Computed values

the sodium beryllium arsenide NaBeAs (P-6m2) was studied in PET-MAD-S 1.6 (machine-learned potential), where its V/N equals 19.0 Å3/atom. As measured, NaBeAs (P63/mmc) has a volume of 18.85 Å³/atom (diffraction).